First-principles data

1. Si3C2Ge [Cm]: PET-MAD-S 1.6 (machine-learned potential) highest Γ-point phonon frequency of the simulation cell 833.3 1/cm
2. ordered In$_{0.2}$Al$_{0.8}$P$_{0.2}$As$_{0.8}$ [R3m]: r2SCAN meta-GGA average volume per atom 23.4 Å3/atom
3. NiO$_{2}$ [P6$_{3}$mc], +0.75% biaxial strain in the (0001) plane: TASK computed bandgap energy 1.35 eV
4. ZrVAs2 [P63mc], on the lattice of ZrTiAs2: AM05 electronic density of states near the Fermi level (within about 0.2 eV) 0.974 states/eV per atom, spin polarization around the Fermi energy 59.62 %, largest on-site spin moment 1.405 Bohr magnetons
5. Sr5CaAg4Zn2 [C2/m], at 8 GPa: HSE06 hybrid DFT electronic density of states near the Fermi level (within about 0.4 eV) 0.605 states/eV per atom
6. SnSi$_{2}$Ge$_{4}$C [Pm]: r2SCAN meta-GGA highest Γ-point phonon frequency of the simulation cell 624.0 1/cm, mixing energy relative to SnSi$_{6}$C and SnGe$_{6}$C in the Pm structure 28.11 meV atom⁻¹
7. Mg4ZnO5 [I4/m]: r2SCAN meta-GGA computed bandgap energy 4.11 eV
8. SiP [R-3m], +2% biaxial strain in the (0001) plane: r2SCAN+D3(BJ) strain energy 10.54 meV atom⁻¹, average of the two in-plane principal stresses (tension taken as positive) 4.096 GPa
9. ordered CaSi$_{0.5}$Ge$_{0.5}$O$_{3}$ [Fm$\bar{3}$m]: r2SCAN meta-GGA (remark: doubtful: the cell and its end members may not have kept one structure) mixing energy relative to CaSiO$_{3}$ and CaGeO$_{3}$ in the Pm$\bar{3}$m structure 1.172 meV atom⁻¹
10. K5CuO2Te [P4/mmm]: PET-MAD-S 1.6 (machine-learned potential) lowest optical phonon frequency at Γ (imaginary shown as negative) 67.38 1/cm, mean phonon thermal conductivity κ$_{ph}$ at a temperature of 300 K 1.440 W/m-K, κ$_{L}$ (⊥ c, 300 K) 1.475 W/m-K, phonon thermal conductivity along the c-axis at 300 K 1.372 W/m-K, mean κ$_{lat}$ of the monoisotopic crystal at T = 300 K 1.449 W/m-K
11. ordered Ga$_{0.25}$Al$_{0.75}$N [C2/m], -2% biaxial strain in the (001) plane: HSE12 computed min. direct gap 5.960 eV [observed: Ga0.25Al0.75N (alloy, wurtzite, P63mc): band gap = 5.25 eV (film, 300 K, deep-UV photoluminescence)]
12. Mg$_{2}$SiO$_{4}$ [P$\bar{3}$m1], +2% biaxial strain in the (0001) plane: r2SCAN meta-GGA (0001) out-of-plane strain -0.709 %
13. Co$_{2}$FeAl [Fm$\bar{3}$m], -0.75% uniaxial strain along [111]: SevenNet-0 (machine-learned potential) (remark: without LO-TO splitting) maximum zone-center phonon frequency (no LO-TO splitting) 320 1/cm
14. YScSn2 [Amm2]: MS-B86bl formation enthalpy -0.74 eV/atom
15. NaLi$_{2}$AcP$_{2}$ [P$\bar{3}$m1], -4.5% biaxial strain in the (0001) plane, other dimensions held: HSE06 hybrid DFT computed min. direct gap 1.623 eV
16. AgAlSnTe$_{4}$ [I$\bar{4}$]: r2SCAN meta-GGA (remark: doubtful) static k value 11.6